{"compound": "HgPSe3", "space_group": "C2/m", "system": "+1% biaxial strain in the (001) plane", "method": "PET-MAD-S 1.6+D3(BJ) (machine-learned potential)", "volume [Å³/atom]": 25.6, "measured": "unstrained HgPSe3 (C2/c): volume 25.06 Å³/atom (diffraction)"}